- ordered HfSe1.25Te0.75 (Cm): PBE+D3(BJ) formation energy -1.13 eV per atom
- CdZnSnO4 (Pmc21): PBE+D3(BJ) (remark: doubtful: it relaxed to a cell whose proportions differ from the given one's by over 8%) formation energy -1.43 eV per atom
- TiBr3 (P-1), atomically thin sheet, 1 monolayer: LDA (remark: doubtful: it includes the strain energy of another functional's geometry) formation energy -1.57 eV per atom
- corundum-type In2O3 (R-3c): MACE-MPA-0 (machine-learned potential) formation energy -1.72 eV per atom; vs observed: formation enthalpy = -925.92 kJ/mol, or -1.9193 eV/atom (α, 298 K)
- SnBiSbTe4 (R3m), atomically thin sheet, 1 monolayer: r2SCAN+rVV10 formation energy -0.18 eV per atom
- anti-Ruddlesden–Popper Ca4Bi2O: LDA (remark: doubtful: it includes the strain energy of another functional's geometry) formation energy -1.77 eV per atom
- ordered Sn0.5Si0.25Ge0.25S2 (C2): PBEsol formation energy -0.38 eV per atom
- OsSbSe (P21/c): PBE (remark: doubtful: it includes the strain energy of another functional's geometry) formation energy -0.07 eV per atom
- Fe4B3 (C2/c): PET-OMat-S (machine-learned potential) formation energy -0.31 eV per atom
- Li4WO4 (I4/m): PBE (remark: doubtful: it includes the strain energy of another functional's geometry) formation energy -1.91 eV per atom
- NaH4N3C3O4 (P-1): r2SCAN+D3(BJ) (remark: doubtful: it includes the strain energy of another functional's geometry) formation energy -0.92 eV per atom
- WMoS4 (Cm): PET-OMAD-S+D3(BJ) (machine-learned potential) formation energy -1.06 eV per atom
- ZrPtS2Se2 (Pm): optB88-vdW (remark: doubtful: it includes the strain energy of another functional's geometry) formation energy -0.94 eV per atom
- Ta2MoCN2 (Amm2): SevenNet-l3i5 (machine-learned potential) formation energy -0.72 eV per atom
- ordered W0.5Mo0.5O3 (Pm): rev-vdW-DF2 formation energy -2.15 eV per atom
- TiTaO4 (Pmn21): SevenNet-l3i5 (machine-learned potential) formation energy -2.84 eV per atom
- HfZrGeTiO8 (P2): r2SCAN (remark: doubtful: it includes the strain energy of another functional's geometry) formation energy -3.15 eV per atom
- HgZnS2 (R3m): LAK (remark: doubtful: it includes the strain energy of another functional's geometry) formation energy -0.54 eV per atom
- C40 VSi2: LDA (remark: doubtful: it includes the strain energy of another functional's geometry) formation energy -0.57 eV per atom; vs observed: formation enthalpy = -112 kJ/mol (give or take 0.021, by high-temperature calorimetry)
- Ga6PNAs4 (Cm): PET-OMAD-S (machine-learned potential) formation energy -0.25 eV per atom
- TlNaF2 (R-3m): LDA formation energy -2.37 eV per atom
- PtNiSi2 (Pmn21): r2SCAN formation energy -0.57 eV per atom
- Zr2TiSe6 (C2/m): LDA (remark: doubtful: it includes the strain energy of another functional's geometry) formation energy -1.26 eV per atom
- Hf2GeSi3N8 (Cm): LDA formation energy -1.36 eV per atom
- Ti3CN2 (P-3m1): BLYP (remark: doubtful: it includes the strain energy of another functional's geometry) formation energy -1.66 eV per atom
- MoSn3O8 (Cmmm): PBEsol formation energy -1.73 eV per atom
- ZrTiGe2 (P-6m2): PBE formation energy -0.61 eV per atom
- ordered BiTa0.5Nb1.5Ge2Sb (I4mm): PBE+rVV10L (remark: doubtful: it includes the strain energy of another functional's geometry) formation energy -0.22 eV per atom
- ordered In0.8Ga0.2As (Imm2): PBEsol formation energy -0.22 eV per atom
- PtSSe (P3m1), atomically thin sheet, 1 monolayer: rev-vdW-DF2 formation energy -0.32 eV per atom
- Hf6TaC7 (C2/m): PBEsol (remark: doubtful: it includes the strain energy of another functional's geometry) formation energy -0.97 eV per atom
- ordered NiPtGe0.5Si1.5 (Pm): revTPSS (remark: doubtful: it includes the strain energy of another functional's geometry) formation energy -0.55 eV per atom